Compound; Symmetry; System; lab value; Theory; Result
Na2O5Si2; P2_1/c; -; Na2O5Si2 (amorphous): shear modulus 22.9 GPa, Young's modulus 60.3 GPa; r2SCAN meta-GGA; "shear modulus G 34 GPa; tensile modulus 80 GPa"
Si2CS2; I-4m2; temperature: 300; -; r²SCAN+rVV10; κ_L,c(300 K) from DFT (r2SCAN) + phonon BTE 4.01 W/m-K
GeNa2P6Si3; C2; temperature: 300, mass of: Ge, mass: 28.1; -; Boltzmann equation in r²SCAN, with Ge's mass set to 28.1; "share of κ_lat due to interband phonon tunnelling at room temperature (r2SCAN, Boltzmann equation, mass substitution on one element) 36.85 %; 4-phonon to total scattering rate ratio τ_4ph⁻¹/τ_tot⁻¹ for heat-carrying modes with one element's mass rescaled (phonon BTE, r2SCAN, 300 K) 23.8 %; phonon MFP at 50% κ_L accumulation at room temperature from the r2SCAN BTE with the atomic mass of one element modified 3.6 nm; κ_ph,a (300 K, r2SCAN BTE, modified mass for one atomic species) 1.61 W/m-K; κ_l,b (300 K, BTE, r2SCAN, mass substitution on one element) 1.49 W/m-K; κ_ph ∥ c (300 K, phonon BTE, DFT-r2SCAN, modified mass for one element) 0.46 W/m-K"
Zr2Se2S; Fddd; -; -; r2SCAN meta-GGA; "spectral bandwidth of optical hyperbolicity 0.00 eV; CIELAB chroma 3; L* 53; redness (a*) -3; CIE 1976 colour parameter b* 0.0; smallest principal plasma frequency ħω_p 2.86 eV"
Cd3InSe4; I-42m; -; -; r2SCAN meta-GGA; formation enthalpy -0.64 eV/atom
CaTi(BO3)2; R-3; -; -; HSE06 hybrid DFT; net magnetization 0.00 μ_B/atom
(100) BeIr2Pt6Si3 surface; P-4m2; -; -; r2SCAN meta-GGA; γ_surf 2.06 J/m2
O2Po; P6_3/mmc; -; O2Po (Fm-3m): volume 14.93 Å³/atom (diffraction); r2SCAN meta-GGA; atomic volume 30.5 A^3/atom
LiThSb2; P4/nmm; (102) surface; -; r²SCAN+rVV10; work function φ 3.42 eV
BF3; Cmcm; -; -; HSE06+D3; net magnetization 0.00 μ_B/atom
HfNNbOS2; P2_1; -; -; DD-r²SCANH with spin-orbit coupling; bandgap difference (lowest direct − fundamental, DD-r2SCANH) 0.17 eV
AlB2O6Ti; P2/c; -; -; r²SCAN+U, quasi-harmonic to first order; "directionally averaged coefficient of linear thermal expansion α_L at room temperature from r2SCAN+U 5.7 ppm/°C; r2SCAN+U mean CLTE, 300 K to 1000 K 7.4 ppm/°C; average Grüneisen parameter at room temperature (r2SCAN+U) 1.18; isochoric thermal pressure coefficient γ_V at room temperature from r2SCAN with a Hubbard U correction 3.32 MPa/K"
Sn4GeSe5; Pnma; -; -; r²SCAN+rVV10 with the gap of HSE06, with independent particles; "k_film(365 nm) 2.38; index of refraction of the film at 365 nm 3.73"
O3SiV; R-3; temperature: 300; -; r²SCAN+U; "relative weight of four-phonon processes in the scattering of heat-conducting phonons at room temperature (r2SCAN+U Boltzmann transport) 1.6 %; MFP above which phonons contribute half of κ_L at room temperature from the Boltzmann transport equation with r²SCAN+U 78.2 nm"
NaRb2S3SbSe; Cm; -; -; r²SCAN+rVV10; bulk modulus K 20 GPa
C9MgSi9; P3m1; -; -; DFT (PBEsol); bulk modulus K 201 GPa
Mo3Re2Si3; I4/m; -; -; r2SCAN meta-GGA; formation enthalpy -0.29 eV/atom
F4LuRb; P2_1/m; -; -; r²SCAN, harmonic; "lowest zone-center optical phonon frequency from r2SCAN (imaginary modes shown as negative) 17 cm^-1; r2SCAN frequency of the highest-lying Γ phonon before the LO-TO correction 460 cm^-1; min. cell-doubling phonon freq. (r2SCAN, imaginary as negative) -32 cm^-1; r²SCAN minimum phonon frequency (negative if imaginary, otherwise set to 0) -32 cm^-1; highest phonon frequency calculated with r2SCAN 526 cm^-1"
Al2O6W; P4_2/mnm; temperature: 300; -; HSE06 hybrid DFT; κ_L along c at room temperature (HSE06, phonon BTE) 11.53 W/m-K
Cu2SnSiS4; P3121; -; -; r²SCANh; net magnetization 0.00 μ_B/atom
Au2CuTaTe4; P-42c; -; -; r2SCAN meta-GGA; theoretical band gap 1.22 eV
B20 MnSi; -; -; volume 11.82 Å³/atom (diffraction); r2SCAN meta-GGA; atomic volume 11.8 A^3/atom
GaN2Y3; P6_3/mmc; -; -; r2SCAN meta-GGA; "shear modulus G 75 GPa; tensile modulus 183 GPa"
O6Pb2SnTi; R3; -; -; r²SCAN with the gap of HSE06, with independent particles; "k_film(633 nm) 0.00; index of refraction of the film at 633 nm 2.49"